[LAK] ordered Hg0.25Mg0.75Te0.25Se0.75 [R3m]: energy of mixing from HgMg3Se4 and HgMg3Te4 in the P-43m structure = 13.87 meV/atom
[SOGGA] LaHf2Cu3In6 [C2/m]: density of states within about 0.4 eV of the Fermi level = 0.468 states/eV per atom
[PBEsol] SnPbTi2O6 [P4mm]: elastic Debye temperature = 309.0 K
[PBEsol] rock-salt BaO [Fm-3m], +1.5% shear strain between [001] and [110]: lowest optical phonon at the zone centre (negative if imaginary) = 77.80 cm⁻¹
[r2SCAN] Y2GaTe [R-3m], on the lattice of La2GaTe: phonon-limited resistivity at 300 K = 87.7 μΩ cm
[MACE-MPA-0 (machine-learned potential)] Bi3 La1 O12 Sc4 [P1]: volume = 14.2 Å³ per atom
[PET-MAD-S 1.6+D3(BJ) (machine-learned potential)] Mg1 O6 Te1 Zr1 [P312], +2% biaxial strain parallel to (11-20): energy relative to the unstrained cell = 5.524 meV/atom, mean in-plane stress, positive in tension = 3.459 GPa
[r2SCAN] YNiAuZn [R3m] (remark: without LO-TO splitting): highest zone-center phonon = 218 cm⁻¹
[WC] wurtzite BeO [P6_3mc], -2.25% strain along the [0001] axis, no transverse cell relaxation: energy relative to the unstrained cell = 5.582 meV/atom, uniaxial stress, positive in tension = -11.01 GPa
[revTPSS] WRuAg2 [I-4m2]: density of states within about 0.2 eV of the Fermi level = 0.603 states/eV per atom, mean Fermi velocity = 2.887 10⁵ m/s
[PBEsol] As2 Ge1 Zn1 [R3m], fixed ZnSnAs2 cell (remark: doubtful): Drude plasma energy (mean over directions) = 2.082 eV, Drude plasma energy (in the basal plane) = 2.197 eV
[Stillinger-Weber (force field)] ordered Zn0.5Cd0.5Se0.25Te0.75 [C2]: volume = 29.5 Å³ per atom
[r2SCAN+SOC] Sn2 Y1 Zn1 [P4/mmm]: density of states within about 0.2 eV of the Fermi level = 0.437 states/eV per atom, mean Fermi velocity = 7.272 10⁵ m/s
[PBEsol] wurtzite InP [P63mc]: volume = 25.3 Å³ per atom; vs measured: InP (F-43m): volume 25.41 Å³/atom (diffraction)
[HSE06] ordered Sn0.5Si0.5O2 [P222_1]: computed band gap = 4.76 eV
[LDA] Sb4 Se3 [R-3m], uniaxial strain ε = -2% along [1-100]: volume = 26.5 Å³ per atom
[r2SCAN] C3 Ge2 Ti1 [P6_3mc]: volume = 12.4 Å³ per atom
[PBEsol] Mg1 N1 O1 Y1 [Pmc2_1]: bulk modulus = 118 GPa
[OFR2] Ti2V [P-3m1]: density of states within about 0.2 eV of the Fermi level = 1.863 states/eV per atom, mean Fermi velocity = 2.185 10⁵ m/s
[HSE06] Au1 Bi1 Pb1 [F-43m], fixed AuSnBi cell: density of states within about 0.2 eV of the Fermi level = 0.291 states/eV per atom, mean Fermi velocity = 9.076 10⁵ m/s
[r2SCAN] I1 Na1 O6 Sr2 [Fm-3m]: computed band gap = 3.51 eV
[HSE06] Al2 As2 In1 Sb1 [Pm] (remark: without LO-TO splitting): highest zone-center phonon = 356 cm⁻¹
[PET-OMat-S (machine-learned potential)] Mo3 Ta2 Ti1 [P4/mmm] (remark: without LO-TO splitting): highest zone-center phonon = 255 cm⁻¹
[r2SCAN] Ag1 Cd1 Cu1 S4 Sn1 [I-4]: formation energy = -0.51 eV per atom